First-principles data

We ran DFT (PBE) on the (110) surface of cubic InN (indium(III) nitride) in F4̄3m, No. 216 (3.6 Å thick film) and found that its valence band maximum below the vacuum level is 5.45 eV.

When the (11-20) surface of Ga2NAs in R3m (7.2 Å film) is calculated with PBE+D3(BJ), the valence band maximum below the vacuum level is 4.89 eV.

When the (100) surface of tetragonal B₂Te₅ in I4/m, No. 87 (7.6 Å thick film) is calculated with DFT (PBEsol), the valence band maximum below the vacuum level is 4.82 eV.

When a sheet of BAs in P63/mmc (2 layers) is calculated with rVV10, the valence band maximum below the vacuum level is 5.05 eV.

When a nanosheet of monoclinic ordered BiSbSe₁.₅Te₁.₅ in C2/m, No. 12 (1L) is calculated with HSE06@PBE, the valence band maximum below the vacuum level is 5.43 eV.

We ran BLYP on the (100) surface of titania(B) in C2/m, No. 12 (17.5 Å thick film) and found that its valence band maximum below the vacuum level is 7.08 eV. In experiments on TiO2 (anatase, I41/amd), the ionisation energy is 7.3 eV (valence band maximum relative to vacuum).

When the (112̄0) surface of CuPt-ordered GaP₀.₅As₀.₅ in R3m, No. 160 (3.9 Å thick film) is calculated with DFT-LDA, the valence band maximum below the vacuum level is 5.46 eV.

We ran DFT-LDA on the (0001) surface of rhombohedral elemental bismuth in R3̄m, No. 166 (3.9 Å thick film) and found that its valence band maximum below the vacuum level is 4.85 eV.

We ran DFT (PBE) on the (112̄0) surface of rhombohedral TlBiS₂ (thallium bismuth disulfide) in R3̄m, No. 166 (4.2 Å thick film) and found that its valence band maximum below the vacuum level is 4.98 eV.

We ran PBE+D3(BJ) on the (112̄0) surface of 2H delafossite copper(I) gallium oxide (5.9 Å thick film) and found that its valence band maximum below the vacuum level is 4.79 eV.

When the (110) surface of cubic NaLiSiH₆ in F4̄3m, No. 216 (5.0 Å thick film) is calculated with HSE06@PBE, the valence band maximum below the vacuum level is 5.64 eV.

We ran DFT (PBE) on the (001) surface of AgTcO4 in I41/a (11.1 Å film) and found that its valence band maximum below the vacuum level is 7.40 eV.

We ran r2SCAN+D3(BJ) on the (0001) surface of β-trisilicon tetranitride in P6₃/m, No. 176 (7.3 Å thick film) and found that its valence band maximum below the vacuum level is 6.02 eV.

We ran PBEsol+D3 on a nanosheet of hexagonal GaS (gallium monosulfide) in P6₃mc, No. 186 (layer count 3) and found that its valence band maximum below the vacuum level is 5.69 eV. As measured, GaS (P63/mmc) has an ionisation energy of 6.5 eV.

When the (112̄0) surface of rhombohedral MgScGaO₄ in R3m, No. 160 (8.2 Å thick film) is calculated with DFT (PBEsol), the valence band maximum below the vacuum level is 5.70 eV.

We ran DFT-LDA on a nanosheet of rhombohedral molybdenum(IV) sulfide (1L) and found that its valence band maximum below the vacuum level is 6.15 eV. Measurements on MoS2 (2H monolayer, P63/mmc) find an ionisation energy of 6.02 eV (monolayer, UPS).

We ran DFT (PBE) on the (112̄0) surface of delafossite LaCuO₂ in R3̄m, No. 166 (9.6 Å thick film) and found that its valence band maximum below the vacuum level is 3.45 eV.

We ran HSE06@PBE on the (0001) surface of corundum-type indium sesquioxide (7.4 Å thick film) and found that its valence band maximum below the vacuum level is 7.63 eV. Experimentally, In2O3 (Ia-3) has an ionisation energy of 8.15 eV.

When the (110) surface of GaP (gallium(III) phosphide) (3.9 Å thick film) is calculated with DFT (PBEsol), the valence band maximum below the vacuum level is 5.57 eV. As measured, it has an ionisation energy of 5.95 eV ((110) face).

We ran HSE03 on a (112̄0) thin film of AlBN₂ (~7 Å slab cut parallel to {110} of the cubic parent structure, with As occupying the outermost Al sites) and found that its valence band maximum below the vacuum level is 6.28 eV.

We ran DFT (PBEsol) on the (112̄0) surface of rhombohedral ordered Sr₀.₂₅Ca₀.₇₅O in R3̄m, No. 166 (3.4 Å thick film) and found that its valence band maximum below the vacuum level is 3.67 eV.

We ran DFT-LDA on a sheet of BiSb3Te6 in Cm (2 layers) and found that its valence band maximum below the vacuum level is 5.00 eV.

We ran DFT (PBE) on the (112̄0) surface of rhombohedral BeGeAs₂ in R3m, No. 160 (9.7 Å thick film) and found that its valence band maximum below the vacuum level is 5.03 eV.

When the (112̄0) surface of trigonal GaAlNAs in P3m1, No. 156 (7.2 Å thick film) is calculated with DFT-LDA, the valence band maximum below the vacuum level is 5.24 eV.

We ran vdW-DF-cx on the (010) surface of monoclinic TaVO₅ in P2₁/m, No. 11 (9.3 Å thick film) and found that its valence band maximum below the vacuum level is 6.13 eV.

We ran DFT (PBE) on the (101̄0) surface of GaN (gallium(III) nitride) (8.4 Å thick film) and found that its valence band maximum below the vacuum level is 5.64 eV. In the lab, GaN (P63mc) shows an ionisation energy of 7.5 eV (p-type; sum of electron affinity and band gap).

When the (110) surface of zincblende boron nitride (3.8 Å thick film) is calculated with DFT (PBEsol), the valence band maximum below the vacuum level is 6.27 eV.

We ran PBE0 on the (110) surface of half-Heusler ScNiSb (19.2 Å thick film) and found that its valence band maximum below the vacuum level is 4.26 eV.

We ran DFT (PBEsol) on the (112̄0) surface of trigonal InAlNSb in P3m1, No. 156 (3.9 Å thick film) and found that its valence band maximum below the vacuum level is 5.14 eV.

We ran r2SCAN meta-GGA on the (100) surface of tetragonal PbSnSe₂ in P4/nmm, No. 129 (8.7 Å thick film) and found that its valence band maximum below the vacuum level is 4.61 eV.

When a nanosheet of CdI2-type magnesium diiodide in P3̄m1, No. 164 (layer count 3) is calculated with r2SCAN+D3(BJ), the valence band maximum below the vacuum level is 6.70 eV.

We ran PBE+D3 on the (112̄0) surface of trigonal In₂NP in P3m1, No. 156 (7.8 Å thick film) and found that its valence band maximum below the vacuum level is 5.36 eV.